First-principles data

yttrium germanide Y2Ge (Cmcm, orthorhombic) | r2SCAN | formation energy -0.75 eV/atom
Pt2Mo-type VNi2 | r2SCAN | formation energy -0.23 eV/atom
intermetallic Sc3MgIn4 (I4/mmm, tetragonal) | r2SCAN | formation energy -0.47 eV/atom
BeGeAs2 (I-42d, tetragonal) | r2SCAN+rVV10 | formation energy -0.24 eV/atom
CdSe2O5 (C2/c, monoclinic) | r2SCAN+rVV10 | formation energy -1.02 eV/atom; vs experimental value: CdSe2O5 (phase not stated): formation enthalpy = -828 kJ/mol (298.15 K)
vanadium molybdenum germanide V3Mo3Ge2 (R32, rhombohedral) | r2SCAN+rVV10 | formation energy -0.38 eV/atom
Lu5Ga3 (P63/mcm), no spin | r2SCAN | formation energy -0.55 eV/atom
hafnium tantalum selenide HfTaSe4 (P3m1, trigonal) | r2SCAN+rVV10 | formation energy -1.19 eV/atom
AsTeSe2 (C2/c, monoclinic) | r2SCAN+D4 | formation energy -0.04 eV/atom
Mg2AsN3 (Cmc2_1, orthorhombic) | r2SCAN | formation energy -0.66 eV/atom
tungsten silicide WSi (P2_13, cubic) | r2SCAN | formation energy -0.16 eV/atom
HfPd2Al5 (I4/mmm) | r2SCAN | formation energy -0.69 eV/atom
Ba3Sn2S7 (P21/c) | r2SCAN+rVV10 | formation energy -1.56 eV/atom
MgGa2GeO6 (P2_1/c, monoclinic) | r2SCAN | formation energy -2.21 eV/atom
indium hafnium nitride InHf4N3 (P6_3/mmc, hexagonal) | r2SCAN | formation energy -1.52 eV/atom
ε-Ti2N | r2SCAN | formation energy -1.46 eV/atom; vs experimental value: formation enthalpy = -397.4 kJ/mol (handbook value quoted as experimental)
hafnium zirconium carbide HfZr5C5 (Cm, monoclinic) | r2SCAN | formation energy -0.98 eV/atom
magnesium zirconium oxide MgZrO3 (R3c, rhombohedral) | r2SCAN | formation energy -3.39 eV/atom
TaAu (P4/mmm) | r2SCAN | formation energy -0.04 eV/atom
CuInW2O8 (C2/c) | r2SCAN | formation energy -2.00 eV/atom
FeCo3Al2 (P-3m1) | r2SCAN | formation energy -0.41 eV/atom
V-phase Sc2AlSi2 | r2SCAN | formation energy -0.74 eV/atom
yttrium germanide Y5Ge3 (P6_3/mcm, hexagonal) | r2SCAN | formation energy -0.93 eV/atom; vs experimental value: formation enthalpy = -719 kJ/mol (give or take 0.052, at 298 K)
La3CS2 (Fddd, orthorhombic) | r2SCAN | formation energy -1.73 eV/atom